Crystal, Space group, Case, experiment, Theory, Volume [Å³/atom]
In₃Al₃N₅P, P3m1, -, -, PET-OMAD-S (machine-learned potential), 14.0
CuAlCr₄S₈, F-43m, +1.5% biaxial strain parallel to (001), -, CHGNet 0.3.0 (machine-learned potential), 17.8
alpha-Sn, -, -, volume = 34.19 Å³/atom (diffraction), LAK, 38.1
FeCo₂Ni, C2/m, uniaxial strain ∥ [010]: -1.5%, -, EAM (force field), 11.1
PbSn₄S₅, I4/mmm, -, -, GGA-PBEsol, 24.1
Fe₇Co₄Ni₃, P4/mmm, -, -, GGA-PBEsol, 11.0
NaLaTi2O6, Imm2, -, -, r²SCAN, 11.5
TaNb₂VC₂, Cm, uniaxial strain ∥ [100]: +2.4%, -, r²SCAN, 13.4